First-principles data

When a film with its surfaces parallel to the (110) planes of BN (about 9 Å thick, with Al for the outermost B) is calculated with HSE06@PBE, the calculated smallest direct gap is 1.410 eV.
When trigonal AlGa2As3 (P3m1, No. 156) is calculated with HSE06@PBE, the calculated smallest direct gap is 1.542 eV.
When rhombohedral GeBiSbTe4 (R3m, No. 160) is calculated with HSE06 hybrid DFT (remark: doubtful: the step to a band edge, which was taken from another method's bands, may not hold here), the calculated smallest direct gap is 0.368 eV. When GeBiSbTe4 (trigonal, R-3m) is measured, the band gap is 0.2 eV.
When the (10-10) surface of wurtzite BeO (P63mc) (9.3 Å film) is calculated with DFT-LDA, the calculated smallest direct gap is 5.823 eV. When bulk BeO (P63mc) is measured, the band gap is 10.59 eV (ground-state structure, not zinc-blende).
When the (010) surface plane of monoclinic TaVO5 (P21/m, No. 11) (9.3 Å film) is calculated with HSE06 hybrid DFT, the calculated smallest direct gap is 2.593 eV.
When a film with its surfaces parallel to the (001) planes of SrO (about 13 Å thick, with Cd for the outermost Sr) is calculated with HSE03, the calculated smallest direct gap is 2.004 eV.
When a nanosheet of trigonal GeSSe (P3m1, No. 156) (1 layer) is calculated with HSE06 hybrid DFT, the calculated smallest direct gap is 1.483 eV.
When the (11-20) surface plane of trigonal Ga2PAs (P3m1, No. 156) (7.8 Å film) is calculated with revPBE, the calculated smallest direct gap is 1.723 eV. In experiments on GaP0.5As0.5 (alloy, F-43m), the smallest direct gap is 2.04 eV (polycrystal, 1e+17 carriers per cm³, 300 K, electroreflectance).
When a sheet of Sc2F3Br3 (R3) (1 layer) is calculated with PBE0+D3(BJ), the calculated smallest direct gap is 5.422 eV.
We ran HSE06@PBE on the (10-10) surface of KAlMo2O8 (P-3m1) (9.7 Å film) and found that its calculated smallest direct gap is 2.207 eV.
When a nanosheet of monoclinic WMoS4 (C2/m, No. 12) (4 layers) is calculated with DFT (PBE), the calculated smallest direct gap is 1.554 eV. As measured, bulk WMoS4 (alloy, P63/mmc) has a smallest direct gap of 1.92 eV (80 K, reflectance).
We ran LDA+U on the (001) surface plane of monoclinic HfTiO4 (P21, No. 4) (5.1 Å film) and found that its calculated smallest direct gap is 3.179 eV.